TaNbC$_{2}$ in P4/mmm, #123; SevenNet-0 (machine-learned potential) (remark: without LO-TO splitting); highest-frequency Γ mode without LO–TO splitting 526 cm⁻¹
LaSc$_{2}$S$_{4}$I in P4/mmm, #123; r2SCAN (remark: without LO-TO splitting); highest-frequency Γ mode without LO–TO splitting 308 cm⁻¹
BaSrTi$_{2}$O$_{6}$ in Fm$\bar{3}$m, #225; PBEsol (remark: without LO-TO splitting); highest-frequency Γ mode without LO–TO splitting 788 cm⁻¹
orthorhombic ZnSb, +1% uniaxial strain along [100]; r2SCAN (remark: without LO-TO splitting); highest-frequency Γ mode without LO–TO splitting 196 cm⁻¹; vs experiment: unstrained ZnSb (orthorhombic, Pbca): highest zone-centre phonon = 195 cm⁻¹ (single crystal, infrared reflectivity)